Experiment gives SrTiO3 (Pm-3m) a band gap of 3.2 eV (bulk). According to GW (G₀W₀@PBE), SrTiO3 (P4/mbm) has a computed band gap of 3.35 eV. Experiment gives ZnSe (F-43m) a band gap of 2.7 eV (bulk). According to HSE06@PBE, cubic ZnSe has a computed band gap of 2.12 eV. According to r2SCAN, the (010) surface of Ta2As3P (Cm) (8.3 Å film) has a computed band gap of 0.00 eV. According to PBE0, KAgIn2Se4 (I-4, tetragonal) has a computed band gap of 1.84 eV. At the PBE level, MoReS4 (Cm, monoclinic) shows a computed band gap of 0.00 eV. According to LDA, a (0001)-oriented film of La3Sc (thickness ≈ 8 Å) has a computed band gap of 0.00 eV. Measurements on HgS (P3221) find a band gap of 2.1 eV (red HgS). At the HSE06 level, cinnabar (HgS) (P3221) shows a computed band gap of 1.87 eV. According to revPBE, a (110)-oriented film of Li2GaPTe (with a thickness of about 10 Å, orientation given in the ordered crystal's own axes) has a computed band gap of 0.00 eV. According to HSE06@PBE, GaAl3S6 (Cm) has a computed band gap of 2.73 eV. According to PBE0@PBE, KSi3P3 (Pnma) has a computed band gap of 2.32 eV. At the PBEsol0 level, Ga2AlBP4 (Pm, monoclinic) shows a computed band gap of 2.02 eV. At the r2SCAN level, Sn2GeCSi8 (Cm, monoclinic) shows a computed band gap of 0.00 eV. At the PBEsol level, a (100)-oriented film of Ag3Sn (around 7 angstroms thick, outermost silver swapped out for copper) shows a computed band gap of 0.00 eV. At the LDA level, a Ti2CO(11-20) slab (R-3m, rhombohedral) (thickness t = 4.5 Å) shows a computed band gap of 0.00 eV. At the PBE level, AlIn3 (Pm-3m) shows a computed band gap of 0.00 eV. According to PBEsol+D3(BJ), an isolated sheet of ordered Sn0.5Ge0.5SSe (P2/m, monoclinic) (layer count 3) (remark: doubtful: the gap is so narrow that the bands may be crossed or inverted) has a computed band gap of 0.14 eV. According to r2SCAN+rVV10, a TiTaO4(010) slab (Cmmm, orthorhombic) (thickness t = 13.5 Å) has a computed band gap of 0.00 eV. At the HSE06@PBE level, ordered CdTe0.25S0.75 (P-43m, cubic) shows a computed band gap of 1.55 eV. According to HSE06@PBE, an ordered Al0.5Ga0.5As(100) slab (P-4m2, tetragonal) (thickness t = 6.1 Å) has a computed band gap of 0.92 eV. At the PBE level, a GeSc2SeTe3(010) slab (Imm2, orthorhombic) (thickness t = 5.9 Å) shows a computed band gap of 0.53 eV. Experiment gives bulk Mg2Si (antifluorite, Fm-3m) a band gap of 0.77 eV (0 K). At the r2SCAN level, a Mg2Si(111) slab (Fm-3m, cubic) (thickness t = 18.3 Å) shows a computed band gap of 0.65 eV. At the PBE level, Hf3Ta9In10 (C2/m, monoclinic) shows a computed band gap of 0.00 eV. According to PBE+D3(BJ), Mg2CuAuSn2 (P-4m2, tetragonal) has a computed band gap of 0.00 eV. When bulk SiO2 (quartz, P3121) is measured, the band gap is 9.0 eV (approximate). At the HSE06@PBE level, an alpha-quartz SiO2(0001) slab (P3221, trigonal) (thickness t = 7.4 Å) shows a computed band gap of 5.41 eV. At the HSE06@PBE level, Mg3SSeTe (P3m1, trigonal) shows a computed band gap of 2.21 eV. At the LDA level, Hf6CN5 (C2/m) shows a computed band gap of 0.00 eV. According to vdW-DF-cx, an isolated sheet of ordered Sn0.5Ge0.5Se (P21/m, monoclinic) (layer count 2) has a computed band gap of 0.86 eV. According to r2SCAN, TiSnSiO6 (P1, triclinic) has a computed band gap of 4.07 eV. Experiment gives bulk CsCdBr3 (P63/mmc) an optical gap of 4.1 eV (experimental value quoted from earlier work). According to HSE06@PBE, the (10-10) surface of CsCdBr3 (P63/mmc) (19.8 Å film) has a computed band gap of 4.10 eV. Experimentally, bulk InN (P63mc) has a band gap of 0.67 eV (direct). At the r2SCAN level, the (11-20) surface of wurtzite InN (P63mc) (5.4 Å film) shows a computed band gap of 0.56 eV. According to HSE06, a (111)-oriented film of CaF2 (around 9 angstroms thick, outermost fluorine swapped out for bromine) has a computed band gap of 5.43 eV. Measurements on Ba (Im-3m) find a band gap of 0 eV (bcc, a metal, no gap). At the r2SCAN level, Ba (Im-3m) shows a computed band gap of 0.00 eV.